{"formula": "Co2PSiY", "sg": "I4mm, no. 107", "xc": "r²SCAN", "cell parameter a [Å]": 3.879, "c-axis lattice parameter [Å]": 9.384, "density [g/cm³]": 6.251, "⟨dNN⟩ [Å]": 2.387}
{"formula": "CsNdO2", "sg": "R-3m, no. 166", "case": "P = 8 GPa", "xc": "GGA-PBEsol", "cell parameter a [Å]": 3.520, "c-axis lattice parameter [Å]": 19.64, "density [g/cm³]": 7.308, "⟨dNN⟩ [Å]": 2.483, "shortest O–X distance (X in the first shell) [Å]": 2.327, "longest O bond length in the first coordination shell [Å]": 2.327, "experiment": "CsNdO2 (β-RbScO2 type, P-6m2) at ambient pressure: density = 6.28 g/cm³ (powder)"}
{"formula": "β-Ge3N4", "sg": "P63/m, no. 176", "case": "P = 10 GPa", "xc": "r²SCAN", "cell parameter a [Å]": 7.914, "c-axis lattice parameter [Å]": 3.039, "density [g/cm³]": 5.519, "⟨dNN⟩ [Å]": 1.808, "shortest N–X distance (X in the first shell) [Å]": 1.806, "longest N bond length in the first coordination shell [Å]": 1.820, "experiment": "Ge3N4 (P63/m) at ambient pressure: a = 8.032 Å (powder diffraction); Ge3N4 (hexagonal) at ambient pressure: density = 5.25 g/cm³ (powder, 298 K)"}
{"formula": "CGeSn6", "sg": "P3m1, no. 156", "case": "under biaxial strain of -1.2% in the (0001) plane", "xc": "r²SCAN", "cell parameter a [Å]": 4.228, "c-axis lattice parameter [Å]": 14.53, "density [g/cm³]": 5.882, "⟨dNN⟩ [Å]": 2.533, "shortest C–X distance (X in the first shell) [Å]": 2.207, "longest C bond length in the first coordination shell [Å]": 2.207}
{"formula": "ordered Rb0.5K0.5CaAs", "sg": "P4mm, no. 99", "xc": "r²SCAN", "cell parameter a [Å]": 5.134, "c-axis lattice parameter [Å]": 7.813, "density [g/cm³]": 2.859, "⟨dNN⟩ [Å]": 3.109}
{"formula": "Cl4Cs2F2Ge", "sg": "I4/mmm, no. 139", "xc": "r²SCAN", "cell parameter a [Å]": 7.055, "c-axis lattice parameter [Å]": 10.29, "density [g/cm³]": 3.361, "⟨dNN⟩ [Å]": 2.424, "shortest Ge–X distance (X in the first shell) [Å]": 1.801, "longest Ge bond length in the first coordination shell [Å]": 1.801}
{"formula": "MoPt3", "sg": "P4/mmm, no. 123", "xc": "GGA-PBEsol", "cell parameter a [Å]": 2.735, "c-axis lattice parameter [Å]": 7.991, "density [g/cm³]": 18.93, "⟨dNN⟩ [Å]": 2.727, "experiment": "a = 3.897, c = 3.936 Å"}
{"formula": "CdSeSnTe", "sg": "P63mc, no. 186", "xc": "r2SCAN+rVV10", "cell parameter a [Å]": 4.250, "c-axis lattice parameter [Å]": 16.87, "density [g/cm³]": 5.508, "⟨dNN⟩ [Å]": 2.750}